{"compound": "GeSiS₂Se₂", "space_group": "C2", "method": "HSE06", "cell volume per atom [Å3/atom]": 25.7}
{"compound": "Rb4IrO4", "space_group": "C2/m", "method": "LDA", "remark": "doubtful: it includes the strain energy of another functional's geometry", "E_f [eV/atom]": -1.42}
{"compound": "BaYSe₂F", "space_group": "P4/mmm", "system": "-2% biaxial strain in the (001) plane", "method": "r²SCAN", "cell volume per atom [Å3/atom]": 26.2}
{"compound": "In₃Ga₄PAs₆", "space_group": "Cm", "method": "r²SCAN", "E_f [eV/atom]": -0.41}
{"compound": "Ag", "space_group": "Fm-3m", "system": "+1.6% uniaxial strain along [111]", "method": "PBEsol", "cell volume per atom [Å3/atom]": 16.8, "lab value": "unstrained Ag (Fm-3m): volume = 16.87 Å³/atom (diffraction)"}
{"compound": "Rb₂VF₄ (rubidium vanadium fluoride)", "space_group": "I4/mmm", "system": "+0.5% biaxial strain in the (001) plane", "method": "LC-ωPBE", "total magnetic moment per atom [μ_B/atom]": 0.00}
{"compound": "Sc₄As₃S", "space_group": "Cmmm", "system": "-1% biaxial strain in the (001) plane", "method": "LDA", "electronic density of states near the Fermi level (within about 0.2 eV) [states/eV per atom]": 0.233, "E_strain [meV atom⁻¹]": 2.605, "⟨σ∥⟩ (tension positive) [GPa]": -2.185}
{"compound": "Cd₅ZnS₄Se₂", "space_group": "Pmm2", "method": "LDA", "effective mass of electrons [m0]": 0.09}
{"compound": "Ba₄SeTe₃", "space_group": "Cmmm", "system": "+1.6% biaxial strain in the (001) plane", "method": "SCAN", "calculated Eg [eV]": 1.92}
{"compound": "rock-salt vanadium(IV) carbide", "system": "+2.25% shear strain between [110] and [001]", "method": "PET-OMat-S (machine-learned potential)", "lowest optical phonon frequency at Γ (imaginary shown as negative) [1/cm]": 557.6}
{"compound": "Zn₂Sn₂SeTe₃", "space_group": "R3m", "method": "r²SCAN", "electronic density of states near the Fermi level (within about 0.2 eV) [states/eV per atom]": 0.135}
{"compound": "Ga2Al2B3P7", "space_group": "I-4m2", "method": "PBEsol", "E_f [eV/atom]": -0.25}
{"compound": "CsRbCd₂P₂ (cesium rubidium cadmium phosphide)", "space_group": "P4mm", "system": "+1.6% biaxial strain in the (001) plane, other dimensions held", "method": "mTASK", "calculated min. direct gap [eV]": 1.276}
{"compound": "ZrTaZn₄ intermetallic", "space_group": "F4̄3m", "method": "SCAN+rVV10", "calculated Eg [eV]": 0.00}
{"compound": "BaMgSe2", "space_group": "Pmmn", "method": "r²SCAN", "E_f [eV/atom]": -1.90}
{"compound": "Hf₅Co₃ intermetallic", "space_group": "P4/mmm", "method": "PBEsol", "lowest optical phonon frequency at Γ (imaginary shown as negative) [1/cm]": 42.22}
{"compound": "indium orthotantalate", "space_group": "F4̄3m", "method": "HSE06+BSE", "Eb (lowest direct exciton) [eV]": 1.733, "optical gap (lowest bright exciton) [eV]": 4.447, "real part of the complex refractive index at 589 nm with excitonic effects": 1.645}
{"compound": "Ti2PtS4Se2", "space_group": "P3m1", "method": "HSE06+D3(BJ)", "lowest optical phonon frequency at Γ (imaginary shown as negative) [1/cm]": 33.24}
{"compound": "cobalt distannide", "space_group": "Fm3̄m", "system": "-0.5% biaxial strain in the (001) plane", "method": "PBEsol", "cell volume per atom [Å3/atom]": 19.0, "lab value": "unstrained CoSn2 (I4/mcm): volume = 18.42 Å³/atom (diffraction)"}
{"compound": "In₆AlAs₇ (indium aluminum arsenide)", "space_group": "I4̄m2", "method": "PET-MAD-S 1.6 (machine-learned potential)", "remark": "without LO-TO splitting", "highest optical phonon frequency at Γ [1/cm]": 350}
{"compound": "In3AlP3As", "space_group": "Pmm2", "method": "r²SCAN+D3(BJ)-ATM", "calculated min. direct gap [eV]": 1.329}
{"compound": "Ti₂V₂GeSi", "space_group": "P4mm", "method": "r²SCAN", "electronic density of states near the Fermi level (within about 0.2 eV) [states/eV per atom]": 0.537, "Drude ħω_p (rms average over x, y and z) [eV]": 3.788, "ωp (basal plane) [eV]": 4.151, "Drude ħω_p (c-axis component) [eV]": 2.928, "ρ0λ averaged over transport directions [10⁻¹⁶ Ω m²]": 13.62, "resistivity–mean free path product in the basal plane [10⁻¹⁶ Ω m²]": 11.86}
{"compound": "Li7TaO6", "space_group": "R3", "system": "-0.75% biaxial strain in the (11-20) plane", "method": "PBEsol", "lowest optical phonon frequency at Γ (imaginary shown as negative) [1/cm]": 178.6, "mean high-frequency relative permittivity": 3.483, "polarization-averaged long-wavelength refractive index": 1.866}
{"compound": "Ga3AlP2As2", "space_group": "P3m1", "system": "+2.4% uniaxial strain along [1-100]", "method": "r²SCAN+D3(BJ)-ATM", "calculated min. direct gap [eV]": 1.196}
{"compound": "EuFeCoP₂ (europium iron cobalt phosphide)", "space_group": "I4̄m2", "method": "MACE-MPA-0 (machine-learned potential)", "polycrystalline shear modulus in the Voigt-Reuss-Hill approximation [GPa]": 71.72, "Young's modulus (Voigt–Reuss–Hill average) [GPa]": 171.2, "single-crystal elastic constant C11 [GPa]": 249.7, "single-crystal elastic constant C12 [GPa]": 57.30, "single-crystal elastic constant C13 [GPa]": 62.86, "single-crystal elastic constant C33 [GPa]": 85.13}
{"compound": "orthorhombic perovskite lanthanum gallium oxide", "method": "PBEsol", "mass per unit volume [g/cc]": 7.258, "⟨dNN⟩ [Å]": 2.063, "lattice parameter along the a axis [Å]": 5.498, "b [Å]": 7.766, "c [Å]": 5.500, "average distance between La and its 6 nearest neighbours [Å]": 2.509, "lab value": "density = 7.208 g/cm³ (perovskite, from unit-cell volume), a = 5.49, b = 7.771, c = 5.523 Å (diffraction, on the paper's own axes)"}
{"compound": "Ga3In2Bi5", "space_group": "I-4m2", "system": "+2.4% biaxial strain in the (100) plane", "method": "LDA", "electronic density of states near the Fermi level (within about 0.2 eV) [states/eV per atom]": 0.116, "E_strain [meV atom⁻¹]": 8.731, "⟨σ∥⟩ (tension positive) [GPa]": 1.708}
{"compound": "Ir₂Co₄AlGa₅ intermetallic", "space_group": "I4/mmm", "method": "r²SCAN", "mass per unit volume [g/cc]": 11.14, "⟨dNN⟩ [Å]": 2.495, "lattice parameter along the a axis [Å]": 4.121, "c [Å]": 17.48, "average distance between Al and its 14 nearest neighbours [Å]": 2.652, "average distance between Ga and its 14 nearest neighbours [Å]": 2.700}
{"compound": "Hf₂ZrS₆ (hafnium zirconium sulfide)", "space_group": "Cm", "system": "+2% uniaxial strain along [100]", "method": "vdW-DF", "E_strain [meV atom⁻¹]": 2.550, "tension-positive uniaxial stress [GPa]": 1.766}
{"compound": "Hg₃ZnS₂Te₂", "space_group": "Pmm2", "method": "r²SCAN", "cell volume per atom [Å3/atom]": 28.7}
{"compound": "Te₂O₂SeS", "space_group": "Pm", "method": "HSE06+D3(BJ)", "remark": "doubtful: the cell and its end members may not have kept one structure", "excess enthalpy over a mechanical mixture of P21/m TeOSe and P21/m TeOS [meV atom⁻¹]": 2.471}
{"compound": "Rb₂KTeF", "space_group": "P4/mmm", "method": "r²SCAN", "total (electronic + ionic) dielectric constant": 9.2}